## Hf2NTi (space group P63/mmc), (10-12) surface plane
r²SCAN results
workfunction: 3.85 eV

## brannerite CdO6V2
r²SCAN results
bulk modulus K: 84 GPa

## GeO5Ra3 (space group I4/mcm)
r²SCAN results
bulk modulus K: 73 GPa

## Au8NbS16Sc7 (space group C2/m)
r²SCAN results
magnetic moment: 0.00 μ_B/atom

## Ag2ZnSiO4 (space group Pc), (011) surface
r²SCAN results
surface formation energy: 0.69 J/m2

## rhombohedral perovskite AlLaO3, start: r²SCAN
GW (G0W0 from r2SCAN) results
calculated energy band gap: 6.05 eV
experiment: band gap = 5.6 eV (perovskite)

## TeSO5 (space group P-1)
r²SCAN results
formation enthalpy: -1.21 eV atom⁻¹

## Au3Cu2 (space group I4/mmm)
r²SCAN results
formation enthalpy: -0.05 eV atom⁻¹

## LiSi2Y2 (space group P4/mbm), (211) surface plane
r²SCAN results
surface formation energy: 1.19 J/m2

## Hf8CN4 (space group R-3m)
r²SCAN results
mass density: 13.26 g/cm3
signed distance to the hull of all other phases (positive above): 59 meV atom⁻¹
atomization energy per atom: 7.34 eV atom⁻¹
electronic DOS g(E_F): 0.45 per eV per atom

## LaPt4B (space group P6/mmm)
r2SCAN, Reuss's bound at 300 K results
Reuss bulk modulus K_R at room temperature (r2SCAN): 181.9 GPa

## CdGa4As4Se (space group R3m)
DD-RSH-CAM with spin-orbit coupling results
calculated energy band gap: 1.28 eV

## vigezzite (CaNb2O6)
r²SCAN results
formation enthalpy: -3.12 eV atom⁻¹
experiment: CaNb2O6 (Pbcn): formation enthalpy = -2664 kJ/mol (powder, 298.15 K)

## Ti6O (space group P-31m), (11-21) surface
r²SCAN results
surface formation energy: 2.25 J/m2

## Al4LaNi2Zn (space group Immm), neon interstitial defect
r²SCAN results
binding energy of a single interstitial Ne atom: -3.30 eV
partial atomic volume of a single added Ne atom: 20.9 Å3
M_tot(host cell + one Ne atom) − M_tot(host cell): 0.00 μ_B

## Sr5Nb5O17 (space group Pnnm)
r²SCAN results
mass density: 5.26 g/cm3
signed distance to the hull of all other phases (positive above): -2 meV atom⁻¹
atomization energy per atom: 6.50 eV atom⁻¹
electronic DOS g(E_F): 0.14 per eV per atom

## Ag3RbTe2 (space group C2/m)
r2SCANh results
magnetic moment: 0.00 μ_B/atom

## Ti6Ni7Ga16 (space group Fm-3m)
BEEF-vdW results
magnetic moment: 0.00 μ_B/atom

## Nb2PtTe6 (space group C2/m), (20-1) surface
RPBE results
energy of oxygen adsorption with the revised Perdew–Burke–Ernzerhof (RPBE) functional: 1.625 eV
ΔE_OOH* (RPBE): 4.38 eV
relative adsorption energy E_ad(O) − E_ad(OOH) at the RPBE level: -2.76 eV

## AgCdCuSe4Si (space group Pc)
r2SCAN+rVV10 results
formation enthalpy: -0.44 eV atom⁻¹

## spinel Cu2GeO4 (space group I41/amd), neutral O vacancy, O-rich
r²SCAN results
ΔE_f: 3.53 eV

## Cu2O5S2Sc2Sr3 (space group I4/mmm)
r²SCAN results
mass density: 4.83 g/cm3
signed distance to the hull of all other phases (positive above): 46 meV atom⁻¹
atomization energy per atom: 5.61 eV atom⁻¹

## YAgIn2 (space group I4/mmm)
r2SCAN+rVV10 results
cell volume per atom: 22.6 Å³ per atom

## Li3V5O10 (space group P-1), (11-2) surface
r2SCAN+U results
energy of adsorption E_ad of H bound to an anion: -0.43 eV